Formula & Space group & Case & Method & Result & measured \\
\hline
C4H12Cl2CoN20 & P4nc & at 16 gigapascals & r²SCAN & average volume per atom 7.6 Å³ per atom & C4H12Cl2CoN20 (P4nc) at ambient pressure: volume 10.23 Å³/atom (153 K, diffraction) \\
Cs2Li4MoO6 & P-3m1 & - & HSE06 & theoretical band gap 3.82 eV & - \\
PtV2S2Se4 & C2/m & - & HSE06+D3(BJ) & theoretical band gap 0.00 eV & - \\
Sc2Cr2CSi2 & C2/m & - & PBEsol+DMFT & theoretical band gap 0.00 eV & - \\